DFT results

| Crystal | Space group | Case | observed | Theory | Remark | Result |
|---|---|---|---|---|---|---|
| Ba2FeNbO6 | Amm2 | -0.5% biaxial strain in the (001) plane | - | CHGNet 0.3.0 (machine-learned potential) | - | strain energy 0.420 meV/atom; average in-plane normal stress (+ tensile, − compressive) -0.960 GPa |
| ordered Ge0.25Sn0.375Si0.375 | R3m | P = 2 GPa | - | SCAN | - | density of states at the Fermi level 0.022 states/eV per atom |
| ZrVSe3Te | - | 2D sheet | - | DFT-r2SCAN | - | theoretical band-gap energy 0.00 eV |
| KZnCO3F | P-6m2 | - | - | DFT-r2SCAN | doubtful | directional harmonic mean hole mass ⟨1/mh*⟩⁻¹ 2.413 m_0 |
| high quartz (SiO2) | - | ε_biax = -3% in the (0001) plane, all other strains zero | unstrained SiO2 (P42/mnm): optical gap = 8.75 eV (single crystal, 290 K, optical absorption threshold) | HSE06@PBE | - | theoretical smallest valence-to-conduction band gap at the same k-point 7.705 eV |
| La2Ni7As4 | Pmn21 | - | - | DFT-PBE | - | magnetic moment 0.00 μB/atom |
| MgO | Fm-3m | - | - | r2SCAN+D3(BJ) | - | directional harmonic mean hole mass ⟨1/mh*⟩⁻¹ 0.897 m_0 |
| Sc2Ni4Al3C3 | Cmcm | - | - | DFT-PBE | - | maximum local spin moment 0.000 μB |